First-principles data

| Crystal | Space group | Theory | V/N [Å³ per atom] | experimental value |
|---|---|---|---|---|
| TiTa5Nb2 | I4/mmm, tetragonal | DFT-r2SCAN | 18 | - |
| Y2Ta4Al3C3 | C2/c | DFT-r2SCAN | 16 | - |
| Cs2RbF3 | I4/mmm | DFT-r2SCAN | 26 | - |
| TbZn2 | Imma, orthorhombic | DFT-r2SCAN | 20 | volume 20.15 Å³/atom (diffraction) |